Computed values

hafnium titanate in #7, uniaxial strain ∥ [001]: +1.5% by HSE06 hybrid DFT => calculated min. direct gap 5.017 eV
cubic SrTiO3 in Pm-3m, started as Pmmm by PBE0 => calculated min. direct gap 4.532 eV [expt.: smallest direct gap = 3.75 eV (cubic perovskite)]
La2LuAlO6 in #12 by TPSS => calculated min. direct gap 4.063 eV
silica in #15, ε_biax = +0.8% in the (010) plane by HSE06 hybrid DFT => calculated min. direct gap 7.282 eV [expt.: unstrained SiO2 (P42/mnm): optical gap = 8.75 eV (single crystal, 290 K, optical absorption threshold)]
In3GaSe4 in #156, ε_biax = -1% in the (0001) plane by DFT-LDA => calculated min. direct gap 0.315 eV
lithium fluoride, +1% uniaxial deformation along [001], cell otherwise fixed by GW (G₀W₀@PBE) => calculated min. direct gap 13.20 eV [expt.: unstrained LiF (Fm-3m): band gap = 13.6 eV (direct)]
sodium oxide in #194, at 0.5 GPa by PBE0+D4 => calculated min. direct gap 3.646 eV
HCdOCl in P63mc, -1.2% uniaxial strain along [11-20] by PBE0@PBE => calculated min. direct gap 4.587 eV
Mg3ZnGe2O8 in R-3m, on the lattice of Mg3ZnSi2O8 by PBEsol+D3(BJ) => calculated min. direct gap 2.654 eV
HfSSe in #186 by HSE06 hybrid DFT => calculated min. direct gap 2.401 eV
Sc3InN4 in #12, at 6 GPa by HSEsol => calculated min. direct gap 2.377 eV
BaPbHf2O6 in P4/mmm, +6.75% shear strain between [110] and [001] by DFT-LDA => calculated min. direct gap 3.248 eV